Calculated properties

Formula & Symmetry & Case & Theory & Remark & Result & observed \\
\hline
Sn4 Te5 Zn1 & I4 & - & HSE06 & - & calculated band gap 0.00 eV & - \\
Be5 Cd2 Te7 & R3m & - & PBEsol & - & energy of formation -0.29 eV per atom & - \\
Ba1 C1 N2 & R-3m & - & G0W0+BSE & - & binding energy of the lowest direct exciton 1.454 eV; energy of the lowest bright exciton 4.953 eV; refractive index at 589 nm with excitons 1.831 & - \\
La3AuGa2 & P4/mmm & -0.75% biaxial strain in the (001) plane & WC & - & density of states within about 0.2 eV of the Fermi level 0.995 states/eV per atom & - \\
Al4 Cu1 Pd1 Sc2 & Amm2 & - & HSE06 & - & energy of formation -0.71 eV per atom & - \\
Br3 Cs1 Pd1 & C2/m & - & r2SCAN+D3(BJ)-ATM & - & static permittivity 5.9 & - \\
wolframite-type ScTaO₄ & P2/c & -1% uniaxial strain along [010] & vdW-DF-cx & - & calculated band gap 4.06 eV & - \\
monoclinic Cu2SiS3 & Cc & - & evGW0@r2SCAN & - & calculated smallest direct gap 2.106 eV & band gap 2.56 eV (powder) \\
Ti2CuAl3 & P3m1 & - & r2SCAN & without LO-TO splitting & top optical phonon 344 cm⁻¹ & - \\
chalcopyrite ZnGeP₂ & I-42d & -0.5% biaxial strain in the (001) plane & PBEsol & - & static permittivity 13.8 & unstrained ZnGeP2 (chalcopyrite, I-42d): static permittivity 11.48 \\
Cd1 Hg1 Mg2 Te4 & I-4 & - & PBEsol+D3 & - & energy of formation -0.48 eV per atom & - \\
Sn & Pm-3n & - & rSCAN & - & calculated band gap 0.00 eV & Sn (α): band gap 0.0 eV (300 K, direct) \\